[LDA] TaSn (No. 198): density of states within about 0.2 eV of the Fermi energy = 0.385 states/eV per atom
[r2SCAN+SOC] bcc tantalum, ε_biax = -0.5% in the (111) plane: density of states within about 0.2 eV of the Fermi energy = 1.308 states/eV per atom, average Fermi velocity = 5.931 10⁵ m/s, Drude plasma energy ħω_p averaged over directions = 8.721 eV, ab-plane unscreened plasma frequency = 8.722 eV, free-carrier plasma energy in the c direction = 8.719 eV, directionally averaged resistivity–mean free path product = 4.348 10⁻¹⁶ Ω m² [observed: unstrained Ta (Im-3m): plasma energy = 7.2 eV (295 K, Drude fit), plasma energy = 6.2 eV]
[WC] Si₅C₃ (No. 160), under uniaxial strain of +1% in the [0001] direction: density of states within about 0.2 eV of the Fermi energy = 0.169 states/eV per atom
[LDA] Si4C3Ge (Pmm2), at 6 GPa: density of states within about 0.2 eV of the Fermi energy = 0.099 states/eV per atom
[rSCAN] IrCu2Al (F-43m): density of states within about 0.2 eV of the Fermi energy = 0.338 states/eV per atom, average Fermi velocity = 7.579 10⁵ m/s
[WC] NbNi5 (Cmmm) (remark: doubtful: the average over energy may be far from the value at the Fermi level itself, and can even change the other way): density of states within about 0.2 eV of the Fermi energy = 0.859 states/eV per atom
[PBEsol] barium pernitride (No. 139): density of states within about 0.2 eV of the Fermi energy = 0.559 states/eV per atom, average Fermi velocity = 5.487 10⁵ m/s, Drude plasma energy ħω_p averaged over directions = 5.236 eV, ab-plane unscreened plasma frequency = 4.423 eV, free-carrier plasma energy in the c direction = 6.567 eV, directionally averaged resistivity–mean free path product = 10.73 10⁻¹⁶ Ω m²
[AM05] La₂CuGe (No. 225): density of states within about 0.2 eV of the Fermi energy = 0.834 states/eV per atom, average Fermi velocity = 2.963 10⁵ m/s